Crystal, Space group, System, observed, Theory, Remark, Calculated electronic band gap [eV]
GaInN2, I-42d, "(110) surface plane, t_film = 5.1 Å", "In0.5Ga0.5N (alloy, wurtzite, P63mc): band gap = 1.75 eV (film, 295 K, optical absorption)", GGA-PBEsol, -, 0.6
ilmenite-type LiNbO3, R-3, "(10-11) surface plane, t_film = 4.3 Å", bulk LiNbO3 (R3c): band gap = 4.0 eV (approximate value), HSE06@PBE, -, 5.0
AlAsGaIn2P3, Pmm2, -, -, GW (G₀W₀@PBE), -, 1.4
PbSnSe2, R-3m, -, -, HSE, -, 0.2
vacancy-ordered double perovskite Cl6Cs2Sn, -, "(111) surface plane, t_film = 18.6 Å", "bulk Cl6Cs2Sn (vacancy-ordered double perovskite, Fm-3m): band gap = 3.9 eV", HSE06@PBE, -, 4.1
δ-GaSe, P63mc, "sheet, 2 ML", "GaSe (P63mc): band gap = 2.3 eV (film, 3 layers, 77 K, scanning tunnelling spectroscopy)", GLLB-SC, -, 2.6
rutile (O2Ti), -, "(001) surface plane, t_film = 5.9 Å", "bulk O2Ti (rutile, P42/mnm): band gap = 3.05 eV (approximate)", GGA-PBEsol, -, 2.7
wolframite-type O4ScTa, -, -, -, r²SCAN, -, 4.6
AgCl, P63mc, "(10-10) surface plane, t_film = 3.6 Å", bulk AgCl (Fm-3m): band gap = 3.0 eV, GGA-PBE, -, 1.9
rock salt ClCs, -, "(001) surface plane, t_film = 6.9 Å", "bulk ClCs (ClCs type, Pm-3m): band gap = 8.3 eV (mostly low-temperature values)", GGA-PBE, -, 4.6
GaN, -, -, "band gap = 3.39 eV (wurtzite, 298 K)", GGA-PBE, -, 1.7
α-quartz O2Si, -, -, band gap = 8.9 eV (α-quartz), r²SCAN, -, 6.5
GeNiPdSi, Pmc21, "(010) surface plane, t_film = 12.1 Å", -, GGA-PBE, -, 0.0
Cr2Si6W, C222, "(001) surface plane, t_film = 19.2 Å", -, LDA, doubtful, 0.0
Al2CoPt, P4/mmm, -, -, r²SCAN, -, 0.0
AlInO3, R3m, "(11-20) surface plane, t_film = 11.4 Å", -, HSE06@PBE, -, 3.3